Simulation summary

At the PET-OMat-S (machine-learned potential) level, LaZr₂Ir₂ (I4/mmm, tetragonal) shows an atomic volume of 23.0 Å^3/atom. At the r²SCAN level, Cd2SnGeAs4 (Ama2) shows a length of lattice vector a of 8.559 Å, a lattice parameter b of 8.534 Å, a unit cell dimension c of 11.94 Å, a ρ of 5.454 g cm⁻³ and an avg. NN distance rNN of 2.523 Å. At the MACE-MPA-0+D3(BJ) (machine-learned potential) level, ordered BeBr₁.₅I₀.₅ (Cm, monoclinic) shows a softest optical mode frequency at q = 0 (negative if unstable) of 48.04 cm^-1. According to HSE06+D3, CHN5O3 (Cc) has an atomic volume of 11.3 Å^3/atom. In experiments on it, the volume is 11.22 Å³/atom (173 K, diffraction). According to HSE, PbCuSeF (P4/nmm) has a calculated energy band gap of 1.69 eV. At the r2SCAN+SOC level, Pd₃Ni₃Ag₂AuSn₆ (R3, rhombohedral) (+1% biaxial strain in the (10-10) plane) shows a density of states within about 0.4 eV of the Fermi energy of 0.338 states/eV per atom. According to GGA-PBEsol, Y₆Sc₂O (Fm3̄m, cubic) (remark: without LO-TO splitting) has a top zone-centre optical mode of 344 cm^-1. At the vdW-DF3-opt1 level, TaMo₂Te₆ (P6̄m2, hexagonal) shows a density of states within about 0.2 eV of the Fermi energy of 0.371 states/eV per atom.